Q: What does PBEsol give for ordered AlP0.5As0.5 (No. 26) (pressurized to 6 GPa)?
A: The volume is 20.3 Å³/atom.

Task: estimate the PBEsol result for Al3GaSe6 (Cm).
Answer: volume 27.3 Å³/atom

Task: estimate the r2SCAN+D3(BJ)-ATM result for TiMo3 (P4/mmm).
Answer: volume 15.4 Å³/atom

Q: What does GFN1-xTB (tight binding) give for InAl2PAs2 (No. 44) (pressurized to 1 GPa)?
A: The volume is 22.5 Å³/atom.

Task: estimate the AM05 result for VCr7 (No. 139).
Answer: volume 11.3 Å³/atom

Q: What does HSE06 give for KMg4SbBi2 (P4/mmm) (+0.8% uniaxial strain along [001])?
A: The volume is 31.7 Å³/atom.

Q: What does WC give for RbCs2TeF (No. 123)?
A: The volume is 36.6 Å³/atom.

Task: estimate the r2SCAN-L result for SrCa2PbSe4 (No. 10).
Answer: volume 28.1 Å³/atom

Task: estimate the PET-OMAD-S (machine-learned potential) result for B2Al2NP3 (C2).
Answer: volume 13.2 Å³/atom

Task: estimate the HSE06 result for Ru7Pd (No. 229).
Answer: volume 13.8 Å³/atom

Task: estimate the LDA result for Ga2AlBAs4 (No. 156).
Answer: volume 20.0 Å³/atom

Q: What does Stillinger-Weber (force field) give for Cd3Zn3S2Se4 (P3m1)?
A: The volume is 24.2 Å³/atom.

Task: estimate the BEEF-vdW result for SrHgSi (No. 194).
Answer: volume 27.3 Å³/atom

Task: estimate the PET-OMat-S (machine-learned potential) result for ordered V2Ir3Al0.5In0.5 (No. 139).
Answer: volume 14.5 Å³/atom

Task: estimate the LDA result for L21 TiCu2Al ((001) plane strained biaxially by -0.8%).
Answer: volume 12.8 Å³/atom
Experiment gives unstrained TiCu2Al (Fm-3m) a volume of 13.66 Å³/atom (diffraction).

Q: What does GFN1-xTB (tight binding) give for ordered Sn0.5Ge0.5 (No. 187)?
A: The volume is 28.3 Å³/atom.

Task: estimate the CAM-B3LYP+SOC result for Ag2HgSnSTe3 (No. 8) (pressurized to 2 GPa).
Answer: volume 30.6 Å³/atom

Task: estimate the PET-OMAD-S (machine-learned potential) result for CsBe2BO3F2 (R32).
Answer: volume 13.5 Å³/atom
Experimentally, it has a volume of 13.58 Å³/atom (293 K, diffraction).

Task: estimate the HSE06 result for Mg6HfZr2In3 (No. 12).
Answer: volume 21.3 Å³/atom

Task: estimate the BEEF-vdW result for CaSnS2 (P4/mmm) (-1.5% biaxial strain in the (001) plane).
Answer: volume 24.2 Å³/atom

Task: estimate the PET-MAD-S 1.6 (machine-learned potential) result for Cs2RbIr3S6 (No. 8).
Answer: volume 22.1 Å³/atom

Q: What does LDA give for CaTiPt2Sn (I-4m2)?
A: The volume is 19.8 Å³/atom.

Q: What does WC give for PtAg3 (Pm-3m) (+2% uniaxial strain along [001])?
A: The volume is 16.4 Å³/atom.

Q: What does r2SCAN-L give for TaCo2Ni (No. 123)?
A: The volume is 12.0 Å³/atom.

Task: estimate the PBEsol result for CsVOBrCl3 (No. 1) ((100) plane strained biaxially by -2%).
Answer: volume 27.6 Å³/atom

Task: estimate the HSE06+D3(BJ) result for SnPt2Se6 (P-3m1) (at 8 GPa).
Answer: volume 18.8 Å³/atom

Task: estimate the optPBE-vdW result for VN (I41md).
Answer: volume 8.7 Å³/atom
Measurements on VN (Fm-3m) find a volume of 8.79 Å³/atom (diffraction).

Task: estimate the HSE06 result for ReCrB2 (Amm2).
Answer: volume 9.0 Å³/atom

Task: estimate the r2SCAN+D3(BJ) result for TaWMo2S8 (P3m1) (+1% biaxial strain in the (0001) plane).
Answer: volume 18.6 Å³/atom

Task: estimate the PET-MAD-S 1.6 (machine-learned potential) result for ordered Ga0.5Al0.5O (No. 166) (ε_[1-100] = +1.2%, uniaxial).
Answer: volume 10.3 Å³/atom

Q: What does MACE-MPA-0 (machine-learned potential) give for LiZn2AlSe4 (No. 121)?
A: The volume is 23.5 Å³/atom.

Q: What does PET-OMat-S (machine-learned potential) give for ZrAlC2 (No. 123)?
A: The volume is 11.7 Å³/atom.